First-principles data

Experimentally, unstrained CuAg3S2 (I41/amd) has a volume of 18.41 Å³/atom (diffraction). At the DFT (r2SCAN) level, CuAg3S2 (No. 88) ((001) biaxial strain, ε = -1.6%) shows a volume of 19 Å3/atom.
According to DFT (r2SCAN), La2Se2HF (No. 187) has a volume of 21 Å3/atom.